Calculated properties

Experiment gives unstrained NbCo2 (Fd-3m) a volume of 12.95 Å³/atom (diffraction). C15 NbCo2 [Fd-3m] (-2% biaxial strain in the (001) plane) was studied in PET-MAD-S 1.6 (machine-learned potential), where its mean atomic volume equals 12 Å^3/atom.
tetragonal CdSnO2 [P4mm] (on the lattice of MgSnO2) was studied in DFT (LDA), where its calculated minimum direct energy gap equals 0.936 eV.
trigonal In2AlP3 [P3m1] was studied in DFT-PBE, where its crystal density equals 3.955 g/cm³, its mean nearest-neighbour (NN) spacing equals 2.473 angstrom, its lattice parameter a equals 4.102 angstrom, its c-axis length equals 20.14 angstrom and its avg. NN distance at the P site (4 neighbors) equals 2.515 angstrom.
hexagonal YGaTl [P-62m] was studied in SevenNet-l3i5 (machine-learned potential), where its bulk modulus B0 equals 67 GPa.
Within DFT-r2SCAN, Si5C4Ge [Imm2] is found to have a formation energy from the elements of 0.0 eV per atom.
Within DFT-PBE, trigonal TaNbMo2Co8 [P3m1] (remark: doubtful) is found to have a total magnetic moment per atom of 0.2 μB/atom.
Within RPBE, a 2D form of CaPb3I8 (+3% biaxial strain in its plane) is found to have a total energy per atom referenced to zero strain of 6.469 meV atom⁻¹ and a mean in-plane stress (σxx + σyy)/2 (negative in compression) of 0.492 N/m.
Within PET-OMAD-S (machine-learned potential), MoB2 [P63/mmc] (remark: without LO-TO splitting) is found to have a highest Γ-point phonon frequency of 915 cm^-1.
A 2D form of MoW3S2Se6 (+1.5% biaxial strain in its plane) was studied in PW91 (remark: doubtful), where its ionization potential equals 5.3 eV.
Pb3ZrTi2O9 [Pmm2] (+0.8% biaxial strain in the (001) plane) was studied in DFT-PBE, where its mean atomic volume equals 14 Å^3/atom.
Within vdW-DF-cx, Cd2SSe [P-4m2] (-3% biaxial strain in the (001) plane) is found to have a total energy per atom referenced to zero strain of 6.750 meV atom⁻¹ and an average in-plane stress (σxx + σyy)/2 (tensile > 0) of -1.345 GPa.
Measurements on ZrH2 (I4/mmm) find a volume of 9.09 Å³/atom (diffraction). Within DFT-r2SCAN, tetragonal zirconium dihydride is found to have a mean atomic volume of 9 Å^3/atom.
In the lab, unstrained ZnO (P63mc) shows a volume of 11.90 Å³/atom (293 K, diffraction). cubic zinc oxide [F-43m] (+2% biaxial strain in the (111) plane) was studied in Tersoff (force field), where its mean atomic volume equals 12 Å^3/atom.
hexagonal Y3CdAlS7 [P6_3] (-0.75% biaxial strain in the (0001) plane) was studied in DFT-PBEsol, where its mean atomic volume equals 20 Å^3/atom.
Within DFT-r2SCAN, tetragonal TiNbCo6 [P4/mmm] (+0.75% biaxial strain in the (001) plane) is found to have a calculated bandgap energy of 0.0 eV.
orthorhombic TiZrGe [Cmcm] was studied in DFT-r2SCAN, where its near-Fermi-level density of states (DOS, window half-width ≈ 0.4 eV) equals 1.104 states/eV per atom, its polycrystalline shear modulus in the Voigt-Reuss-Hill approximation equals 68.74 GPa, its Hill-averaged Young's modulus equals 175.2 GPa, its highest phonon frequency at q = 0 for the cell used in the calculation equals 295.9 cm^-1, its VRH Poisson's ratio equals 0.274 and its vL (polycrystal) equals 5.892 km s⁻¹.
Within PET-MAD-S 1.6+D3(BJ) (machine-learned potential), trigonal Cs4BiTaBr12 [P-3m1] (remark: without LO-TO splitting) is found to have a highest Γ-point phonon frequency of 224 cm^-1.
Zn3Ge2 [P4/mbm] (at 12 GPa) was studied in DFT-PBEsol, where its near-Fermi-level density of states (DOS, window half-width ≈ 0.2 eV) equals 0.344 states/eV per atom.
monoclinic ordered Sn0.5Ge0.5O2 [P2/c] (+1% biaxial strain in the (001) plane) was studied in HSE06@PBE, where its calculated bandgap energy equals 2.7 eV.
Experimentally, unstrained MnFe2Si (Fm-3m) has a volume of 10.92 Å³/atom (diffraction). MnFe2Si [Fm-3m] (-2.4% uniaxial strain along [111]) was studied in MACE-MPA-0 (machine-learned potential), where its mean atomic volume equals 11 Å^3/atom.
orthorhombic NbW3S8 [Pmm2] (on the lattice of NbW3Se8) was studied in DFT (LDA) (remark: doubtful), where its near-Fermi-level density of states (DOS, window half-width ≈ 0.4 eV) equals 0.223 states/eV per atom.
Within DFT-PBE, orthorhombic SnGe2SiO8 [Pmmm] is found to have a mean atomic volume of 10 Å^3/atom.
WNbS3Se [P3m1] (on the lattice of WVS3Se) was studied in PBE+D3(BJ), where its mean nearest-neighbour (NN) spacing equals 2.439 angstrom and its avg. NN distance at the Nb site (6 neighbors) equals 2.438 angstrom.
tetragonal ordered Sn0.5Ge0.5P [I-42d] was studied in AM05, where its near-Fermi-level density of states (DOS, window half-width ≈ 0.2 eV) equals 0.247 states/eV per atom.
TaW2N3 [Cm] was studied in optB88-vdW, where its calculated bandgap energy equals 0.0 eV.
tetragonal InGa2Al5N8 [P-42m] was studied in PET-MAD-S 1.6 (machine-learned potential), where its mean atomic volume equals 11 Å^3/atom.
Within DFT-PBE, orthorhombic barium cuprate [Cmcm] is found to have a mean atomic volume of 17 Å^3/atom.
MgZn3O4 [Amm2] (-3.6% uniaxial strain along [010]) was studied in DFT-PBEsol (remark: doubtful), where its static εr equals 9.
Within DFT-r2SCAN, ThGa2 [I41/amd] (-0.8% biaxial strain in the (001) plane) (remark: without LO-TO splitting) is found to have a highest Γ-point phonon frequency of 264 cm^-1.
Within SevenNet-0 (machine-learned potential), orthorhombic TlGaAlSb3 [Imm2] is found to have a formation energy from the elements of -0.1 eV per atom.
tetragonal Ti5AlI2 [I4/mmm] was studied in r2SCAN+rVV10 (remark: doubtful: the average over energy may be far from the value at the Fermi level itself, and can even change the other way), where its near-Fermi-level density of states (DOS, window half-width ≈ 0.2 eV) equals 0.925 states/eV per atom.
Experimentally, unstrained Ni3Fe (Pm-3m) has an ordered moment of 2.97 μB (for Fe, neutron diffraction). L12 Ni3Fe [Pm-3m] (+2% biaxial strain in the (001) plane, other dimensions held) was studied in rev-vdW-DF2, where its near-Fermi-level density of states (DOS, window half-width ≈ 0.2 eV) equals 0.812 states/eV per atom, its spin polarisation of the electronic states near the Fermi level equals -61.77 %, its maximum atom-resolved spin moment equals 2.874 μB, its total energy per atom referenced to zero strain equals 11.74 meV atom⁻¹ and its average in-plane stress (σxx + σyy)/2 (tensile > 0) equals 8.119 GPa.